{"compound": "CsXeF3", "space_group": "P63/mmc", "method": "r2SCANh", "calculated direct gap Eg^dir [eV]": 2.56, "density [g/cm³]": 3.70, "energy relative to the most stable decomposition products [meV atom⁻¹]": 133}
{"compound": "Ca2FeGaO5", "space_group": "Ima2", "method": "r2SCAN+U", "volume [Å³/atom]": 12.3, "measured": "Ca2FeGaO5 (Pnma): volume 12.31 Å³/atom (diffraction)"}
{"compound": "FeRhPtGa", "space_group": "I-4m2", "method": "r2SCAN", "E_f [eV per atom]": -0.53}
{"compound": "Ge(TeO3)2", "space_group": "P21/c", "method": "r2SCAN+rVV10", "density [g/cm³]": 5.27, "energy relative to the most stable decomposition products [meV atom⁻¹]": 7, "cohesive energy [eV per atom]": 4.28}
{"compound": "Tm3Mg5Pd8", "space_group": "Pm-3m", "method": "r2SCAN", "remark": "4f moments left out", "magnetic moment per atom [μ_B/atom]": 0.00}
{"compound": "CrAcO3", "space_group": "Pm-3m", "method": "r2SCAN+U", "maximum local magnetic moment [μ_B]": 2.36, "magnetisation μ0M [T]": 0.00, "energy advantage of parallel spin alignment over the best alternative arrangement [meV per magnetic atom]": -113}
{"compound": "NaTl-type LiZn", "space_group": "Fd-3m", "method": "r2SCAN", "calculated band gap [eV]": 0.00}
{"compound": "TlSbO3", "space_group": "P-3", "method": "r2SCAN+rVV10", "density [g/cm³]": 6.62, "energy relative to the most stable decomposition products [meV atom⁻¹]": 138, "cohesive energy [eV per atom]": 4.03}
{"compound": "LaAuGe", "space_group": "F-43m", "method": "PBE", "density [g/cm³]": 8.56, "energy relative to the most stable decomposition products [meV atom⁻¹]": 161, "cohesive energy [eV per atom]": 4.40, "N(EF) [per eV per atom]": 0.004}
{"compound": "SrYCuTe3", "space_group": "Cmcm", "method": "r2SCAN+rVV10", "bulk modulus [GPa]": 43}
{"compound": "InS", "space_group": "R-3m", "method": "HSE06", "calculated band gap [eV]": 0.70, "measured": "InS (Pnnm): band gap 1.9 eV (single crystal, 300 K, optical measurements)"}
{"compound": "AgScTe2", "space_group": "P-3m1", "method": "r2SCAN+rVV10", "density [g/cm³]": 6.51, "energy relative to the most stable decomposition products [meV atom⁻¹]": 4, "cohesive energy [eV per atom]": 4.03}